Computed values

Crystal	Space group	Case	Theory	Remark	Result	observed
CaBi4O9	P2/c	neutral Bi vacancy, Bi-rich	r2SCAN meta-GGA	-	formation energy 5.90 eV	-
bcc chromium metal (1 0 0) surface	-	-	r2SCAN meta-GGA	-	work function 3.73 eV	work function = 4.46 eV (single crystal, (100) face)
hafnium gallium antimonide Hf10Ga3Sb3	#42	(0 0 1) surface, slab: large	RPBE	-	adsorption energy of H by RPBE -0.96 eV	-
La5Sn4 intermetallic	#62	(0 1 0) surface	r2SCAN meta-GGA	-	surface energy 0.81 J/m2	-
pyrochlore Mn2Y2O7 (2 1 1) surface	-	-	r2SCAN meta-GGA	-	surface energy 1.88 J/m2	-
TaBSe	#166	-	rev-vdW-DF2	-	formation energy -0.80 eV/atom	-
Cu15Si4-type Li15Ge4 (1 1 1) surface	-	-	r2SCAN meta-GGA	-	surface energy 0.74 J/m2	-
HgLiAsO4	#63	-	r2SCAN meta-GGA	the crystal is unstable	energy to give off O2 0.11 eV per molecule	-
Hf6C2N3	#162	-	DFT (PBEsol)	-	bulk modulus 230 GPa	-
Ta2Nb3	I4/mmm	-	r2SCAN meta-GGA	-	magnetic moment 0.00 μB/atom	-
nickel palladium silicide NiPdSi2	#26	(1 2 0) surface	r2SCAN meta-GGA	-	adsorption energy of whole H2S in r2SCAN -0.51 eV	-
BaIrGa3 intermetallic	#63	-	r2SCAN meta-GGA	-	density 8.11 g/cm³; energy above competing phases 63 meV/atom; cohesive energy 4.06 eV/atom; states at Fermi level 0.40 per eV per atom	-
TiAuAl intermetallic	#194	-	r2SCAN meta-GGA	-	largest atomic moment 0.82 μB; magnetisation 0.00 T; size of the spin polarisation at Fermi level 0.00 %; lead of parallel spins over the best other order -13 meV per magnetic atom	-
vuorelainenite (V2MnO4)	-	(3 1 0) surface	r2SCAN meta-GGA	may be polar	surface energy 1.51 J/m2	-
Ni2Ir intermetallic	#71	-	r2SCAN+rVV10	-	formation energy 0.03 eV/atom	-
iron cobalt germanide Fe5Co6Ge	#71	(1 2 3) surface	r2SCAN meta-GGA	-	work function 4.84 eV	-
InCuSiS4	#82	-	r2SCAN+rVV10	-	bulk modulus 49 GPa	-
La4Ge2Sb	#122	-	r2SCAN meta-GGA	-	formation energy -1.09 eV/atom	-
InGaAl2O6	Cm	(010) surface	r2SCAN+rVV10	-	semilocal ionisation energy 7.77 eV; semilocal electron affinity 4.31 eV	-
pyrochlore cadmium niobate (3 3 1) surface	-	-	r2SCAN meta-GGA	may be polar	surface energy 1.28 J/m2	-
SnCa7Ge16O40	#5	-	r2SCAN, harmonic	-	lowest optical phonon at Γ (negative if imaginary) by r2SCAN 73 cm⁻¹; highest phonon at Γ without the LO shift by r2SCAN 876 cm⁻¹; lowest phonon among the waves that double the cell (negative if imaginary) by r2SCAN 49 cm⁻¹; most imaginary phonon (negative, or 0 if there is none) by r2SCAN 0 cm⁻¹; top of the phonon spectrum by r2SCAN 885 cm⁻¹; mean phonon frequency by r2SCAN 397 cm⁻¹	-
copper protactinium fluoride CuPaF6	#148	(2-1-16) surface	r2SCAN+rVV10	-	surface energy 0.31 J/m2	-
ZnSb4Te7	#164	-	HSE06 hybrid DFT	-	theoretical band gap 0.07 eV	-
GaNiFe2 inverse Heusler alloy	-	-	r2SCAN meta-GGA	-	largest atomic moment 2.86 μB; magnetisation 1.32 T; size of the spin polarisation at Fermi level 11 %; lead of parallel spins over the best other order 101 meV per magnetic atom	saturation moment per atom = 1.222 μB (inverse Heusler, Hg2CuTi type, SQUID magnetometry)
Bi2Ge2Se5	#164	-	r2SCAN+rVV10	-	formation energy -0.31 eV/atom	-
BaPdGe3	I4mm	-	r2SCAN meta-GGA	-	density 7.03 g/cm³; energy above competing phases -37 meV/atom; cohesive energy 4.14 eV/atom; states at Fermi level 0.35 per eV per atom	-
calcium oxide CaO3	#41	-	r2SCAN meta-GGA	-	electronic permittivity by r2SCAN 3.01	-
zinc gallium titanium oxide Zn8Ga15TiO32	#166	-	r2SCANh	-	volume 10.3 Å³/atom	-
AcHgBi2 intermetallic	#129	-	r2SCAN+rVV10	-	formation energy -0.63 eV/atom	-
La3Si2O	P-1	(101) surface	r2SCAN+rVV10	-	work function 2.57 eV	-
cerium hafnium oxide CeHf7O16	#2	(1 0 -1) surface	r2SCAN meta-GGA	-	surface energy 1.35 J/m2	-
Sc5Se4S	#87	-	r2SCAN+rVV10	-	volume 19.7 Å³/atom	-